Calculated properties

DFT (r2SCAN) run on Ca4ZrN3 in P21/m finished: shear modulus = 27 GPa, Young's modulus = 71 GPa
hybrid DFT (HSE06) run on monoclinic Si7P8 in P21/m finished: volume = 24.8 Å³/atom
hybrid DFT (HSE06) run on orthorhombic KAgSe in Cmcm finished: calculated least direct gap = 3.11 eV
DFT (r2SCAN) run on rutile ruthenia finished: density = 7.03 g/cm³, energy above competing phases = -206 meV/atom, states at Fermi level = 0.38 per eV per atom; vs experiment: density = 6.97 g/cm³ (tetragonal, relative density)
DFT (r2SCAN) run on orthorhombic LiAl5S8 in Pmma finished: bulk modulus = 81 GPa
an optimally tuned hybrid (PBE-based, with a spin-orbit correction) run on triclinic RuN3F2 in P-1 finished: calculated excess of the least direct gap over the band gap, by the optimally tuned hybrid = 0.00 eV
r2SCAN+U run on triclinic La3YCr4O16 in P1 finished: density = 4.62 g/cm³, energy above competing phases = 15 meV/atom
r2SCAN+rVV10 run on bcc elemental ruthenium, non-spin-polarized finished: volume = 13.8 Å³/atom; vs experiment: Ru (P63/mmc): volume = 13.57 Å³/atom (diffraction)
r2SCAN+rVV10 run on TlIn2P3S12 in C2 finished: shear modulus = 14 GPa, Young's modulus = 35 GPa
an optimally tuned hybrid (PBE-based, with a spin-orbit correction) run on chalcopyrite AISe in I-42d finished: calculated excess of the least direct gap over the band gap, by the optimally tuned hybrid = 0.00 eV
DFT (r2SCAN) run on Li2PdAg in Fm-3m, (331) surface finished: surface energy = 0.93 J/m2
DFT (r2SCAN) run on rhombohedral Sc2BiS in R-3m finished: formation energy = -1.39 eV/atom
Meep, on r2SCAN run on orthorhombic Ti2TaRe3 in Cmmm finished: wire-grid extinction ratio at 365 nm = 55.4 dB, wire-grid transmittance at 365 nm = 57 %
HSE06 with spin-orbit coupling where it matters, at 300 K run on rhombohedral GaGeSe in R-3m finished: density-of-states mass of the electrons in HSE06 = 0.12 mₑ
r2SCAN+rVV10 run on tetragonal MgAl2Te4 in I-4 finished: density = 4.33 g/cm³, energy above competing phases = -19 meV/atom, cohesive energy = 3.45 eV/atom
r2SCAN+U run on rhombohedral FeMoO3 in R32 finished: shear modulus = 75 GPa, Young's modulus = 200 GPa
optB86b-vdW run on trigonal La3TeI7 in P3m1 finished: density = 4.78 g/cm³, energy above competing phases = 105 meV/atom
Boltzmann equation in PET-OMat, on a structure that the potential relaxed and DFT didn't run on cubic Nd2CdTe4 in Fd-3m, temperature: 300 finished: mean lattice thermal conductivity at 300 K by the Boltzmann equation in a learned potential = 1.23 W/(m K), lattice thermal conductivity in its best direction at 300 K by the Boltzmann equation in a learned potential = 1.23 W/(m K), lattice thermal conductivity in its worst direction at 300 K by the Boltzmann equation in a learned potential = 1.23 W/(m K), ratio of the best direction's lattice thermal conductivity to the worst's at 300 K by the Boltzmann equation in a learned potential = 1.00, mean lattice thermal conductivity with one isotope of each element at 300 K by the Boltzmann equation in a learned potential = 1.24 W/(m K), mean width of the phonons, as a share of their frequency, at 300 K by the Boltzmann equation in a learned potential = 2.94 %
derived from displacements and Berry phases for the dielectric response (r2SCAN) run on Gd2O3 in C2/m finished: mean frequency of the polar vibrations = 126 cm⁻¹
DFT (r2SCAN) run on HoB12 in Fm-3m, (331) surface finished: work function = 3.96 eV; vs experiment: HoB12 (phase not stated): work function = 4.43 eV (compact sample, effective value at 1900 K, thermionic emission)
DFT (r2SCAN) run on orthorhombic NaMgScTeSe2 in Imm2 finished: volume = 23.7 Å³/atom
DFT (r2SCAN) run on orthorhombic Rh2B in Pnnm finished: density = 10.05 g/cm³, energy above competing phases = 19 meV/atom, cohesive energy = 5.99 eV/atom, states at Fermi level = 0.74 per eV per atom
DFT-PBEsol run on monoclinic Na3LiBe2F8 in C2/c finished: net magnetic moment = 0.00 μB/atom
DFT (r2SCAN) run on tetragonal Zn2GeSiSb4(001) surface in I-4 (remark: may be polar) finished: surface energy = 0.67 J/m2